Calculated properties

We ran r2SCAN meta-GGA on antiperovskite Fe$_{3}$SnC in Pm$\bar{3}$m, No. 221 and found that its density is 8.17 g/cm³, its energy above competing phases is 172 meV/atom, its cohesive energy is 4.80 eV/atom and its states at Fermi level is 0.42 per eV per atom.
When V$_{2}$Rh$_{5}$Si in Pbam, No. 55 is calculated with r2SCAN meta-GGA, the density is 10.03 g/cm³, the energy above competing phases is -16 meV/atom, the cohesive energy is 5.75 eV/atom and the states at Fermi level is 0.76 per eV per atom.
We ran r2SCANh on KCu2NbS4 in Ama2 and found that its volume is 23.7 Å³ per atom.
As measured, Zr6Ni20P13 (P-6) has a volume of 12.54 Å³/atom (diffraction). We ran r2SCAN meta-GGA on Zr6Ni20P13 in P-6 and found that its volume is 12.4 Å³ per atom.
When K$_{2}$ZnTe$_{2}$ in P$\bar{4}$m2, No. 115 is calculated with r2SCAN+rVV10, the shear modulus is 15 GPa and the Young's modulus is 37 GPa.
We ran derived from r2SCAN and from AFQMC on cohesion (with the RPA's size correction) on ZnBeSi$_{2}$N$_{4}$ in I$\bar{4}$, No. 82 and found that its cohesive energy by AFQMC per volume is 0.5789 eV/Å³.
We ran r2SCAN meta-GGA on the (01$\bar{1}$2) face of Ba$_{3}$Bi$_{2}$TeO$_{9}$ in P$\bar{3}$c1, No. 165 and found that its surface energy is 0.68 J/m².
Experimentally, Sr3AlAs3 (orthorhombic) has a density of 4.29 g/cm³ (200 K, from X-ray cell). We ran HSE06 hybrid DFT on Sr$_{3}$AlAs$_{3}$ in Cmce, No. 64 and found that its calculated least direct gap is 1.60 eV, its density is 4.24 g/cm³ and its energy above competing phases is -41 meV/atom.
We ran the RPA on the volume (on r2SCAN's orbitals) on Hf2AlSi in Amm2 and found that its volume by the RPA is 17.91 Å³ per atom.
We ran a photovoltaic cell's simulation (drift-diffusion, with HSE06's gap and AMSET on r2SCAN's bands) on La3CuSiS7 in P63 and found that its cell efficiency under the laser at 520 nm is 0.00 %.
Experiment gives Y2O3 (Ia-3) a shear modulus of 67 GPa and a Young's modulus of 174 GPa (ceramic). When cubic yttria is calculated with r2SCAN meta-GGA, the shear modulus is 66.1 GPa and the Young's modulus is 173 GPa.
We ran r2SCAN meta-GGA on LiCaH$_{3}$ in R$\bar{3}$c, No. 167 and found that its formation energy is -0.57 eV per atom.